HSE06 run on BaS₈ (space group C2, no. 5) finished: calculated Eg^dir = 3.16 eV, calculated fundamental gap including spin–orbit effects = 3.06 eV
HSE06 run on In₂S₂Se (space group I4₁md, no. 109) finished: calculated Eg^dir = 2.70 eV
HSE06 run on Cr₂FO₄ (space group C2/c, no. 15) finished: calculated Eg^dir = 2.88 eV
HSE06 run on MgBe4Se5 (space group P21) finished: calculated Eg^dir = 4.45 eV, calculated fundamental gap including spin–orbit effects = 4.15 eV
r²SCAN run on GaO (space group P4₂/m, no. 84) finished: calculated Eg^dir = 2.95 eV
HSE06 run on AlRhRu₃SiTiZr (space group R3m, no. 160) finished: calculated Eg^dir = 0.64 eV, ρ = 8.82 g/cm³, E_hull (compound itself excluded from the hull) = 37 meV atom⁻¹
HSEsol run on As₅Cd₂GaSSi₂Zn (space group P1, no. 1) finished: calculated Eg^dir = 1.56 eV, calculated fundamental gap including spin–orbit effects = 1.49 eV, E_hull (compound itself excluded from the hull) = 20 meV atom⁻¹
HSE06 run on InO₆RhTe (space group P4₂nm, no. 102) finished: calculated Eg^dir = 2.25 eV, ρ = 7.09 g/cm³, E_hull (compound itself excluded from the hull) = 37 meV atom⁻¹
HSE06 run on orthorhombic perovskite AgNbO₃ (space group Pbcm, no. 57) finished: calculated Eg^dir = 3.41 eV, calculated fundamental gap including spin–orbit effects = 3.32 eV, ρ = 6.74 g/cm³, E_hull (compound itself excluded from the hull) = 42 meV atom⁻¹ [measured: band gap 2.8 eV (polycrystal, UV-vis absorption), optical gap 2.8 eV (roughly, at an unstated temperature, by optical absorption, on a polycrystal); AgNbO3 (phase not stated): density 6.8 g/cm³ (theoretical (X-ray) density)]
HSE06 run on As₃BrPr₂Sr₂ (space group R-3m, no. 166) (remark: 4f levels left out) finished: calculated Eg^dir = 1.06 eV
r2SCAN+U run on CsCuVO4 (space group Pna21) finished: calculated Eg^dir = 1.96 eV, calculated fundamental gap including spin–orbit effects = 1.89 eV
HSE06 run on AgInTi (space group F-43m, no. 216) finished: calculated Eg^dir = 0.62 eV
HSE06 run on K₂Se₅ (space group Cmcm, no. 63) finished: calculated Eg^dir = 1.20 eV, calculated fundamental gap including spin–orbit effects = 1.13 eV
HSE06 run on CaSc2Se4 (space group P2/m) finished: calculated Eg^dir = 1.53 eV
HSE06 run on Hg2Cd2GeS6 (space group Cc) finished: calculated Eg^dir = 1.79 eV
HSE06+D3 run on Li₂S₃Zn₂ (space group R-3m, no. 166) finished: calculated Eg^dir = 2.90 eV, ρ = 3.86 g/cm³, E_hull (compound itself excluded from the hull) = 176 meV atom⁻¹
HSE06 run on BaLaLuO₆Ti (space group Pc, no. 7) finished: calculated Eg^dir = 4.63 eV
r2SCANh run on NO₃TaTi (space group P2₁2₁2₁, no. 19) finished: calculated Eg^dir = 3.30 eV, calculated fundamental gap including spin–orbit effects = 3.26 eV, ρ = 7.96 g/cm³, E_hull (compound itself excluded from the hull) = 66 meV atom⁻¹
r2SCAN+U run on Ca₃Mn₂O₁₂W₂ (space group P1, no. 1) finished: calculated Eg^dir = 1.43 eV
HSE06+D3 run on CdGa₄Sb₄Se (space group R3m, no. 160) finished: calculated Eg^dir = 0.95 eV, ρ = 5.74 g/cm³, E_hull (compound itself excluded from the hull) = 8 meV atom⁻¹
HSE06 run on InMg₂SbTe₂ (space group Pmn2₁, no. 31) finished: calculated Eg^dir = 1.64 eV
r2SCAN+U run on Cu₂O₄Pd (space group Imma, no. 74) finished: calculated Eg^dir = 0.52 eV
HSE06 run on HfRaSe₃ (space group P6₃/mmc, no. 194) finished: calculated Eg^dir = 0.37 eV, calculated fundamental gap including spin–orbit effects = 0.27 eV
HSE06 run on dimorphite (As₄S₃) (space group Pnma, no. 62) finished: calculated Eg^dir = 2.71 eV